Crystal  Space group  Case  Method  Result  experiment
InSb3Te6  R3m  -  r2SCAN+rVV10  bulk modulus B0 31 GPa  -
Ca2Ge  Pnma  -  HSE06  theoretical Eg^dir 0.74 eV; theoretical band gap with SOC 0.73 eV  -
Be2Sn2As3P  C2  -  r2SCAN  mass density 4.91 g/cc; energy relative to the most stable decomposition products 3 meV/atom  -
Cu4TlSe3  P4/mmm  -  r2SCAN+rVV10  theoretical bandgap energy 0.0 eV  -
InBi2Te4  R-3m  -  LDA  theoretical bandgap energy 0.0 eV  -
Ta2HfN  P4/nmm  -  r2SCAN  modulus of rigidity (G) 84 GPa; modulus of elasticity in tension 225 GPa  -
Pt2Mo (1 1 0)  Immm  -  r2SCAN  surface energy σ 2.1 J/m^2  -
ZrCu2Al5  I4/mmm  temperature: 1600  PET-MAD, by classical dynamics at 300 K  coefficient of linear thermal expansion (CLTE) at 300 K from MD simulations using a universal machine-learning potential 16.4 10⁻⁶/K  -
Co8Ga  I4/mmm  interstitial B  r2SCAN  single-atom boron binding energy in the host -1.09 eV; volume change on inserting one B atom 6.9 Å3; M_tot(host cell + one B atom) − M_tot(host cell) -1.35 Bohr magnetons  -
AcNaS2 (1 0 1)  I4_1/amd  -  r2SCAN  surface energy σ 0.5 J/m^2  -
Co3Fe13  Pm-3m  -  r2SCAN  mass density 8.18 g/cc; energy relative to the most stable decomposition products 10 meV/atom; atomisation energy per atom 4.76 eV/atom; Fermi-level density of states 0.43 per eV per atom  -
Pb3GeO5  P2_1  -  r2SCAN+rVV10  mean atomic volume 17 Å³/atom  volume = 16.69 Å³/atom (diffraction)
WThB4 (2 2 1)  Cmmm  -  r2SCAN+rVV10  surface energy σ 2.6 J/m^2  -
Al2CaSi2 (1 0 3)  I4/mmm  -  r2SCAN  E_vac − EF 3.8 eV  -
Ca2Au6Sb  P-3  (0001) surface  r2SCAN  E_vac − EF 3.5 eV  -
tetradymite (Bi2Te2S)  R-3m  -  optB86b-vdW  mass density 7.39 g/cc; energy relative to the most stable decomposition products -14 meV/atom  density = 7.237 g/cm³ (tetradymite, natural mineral)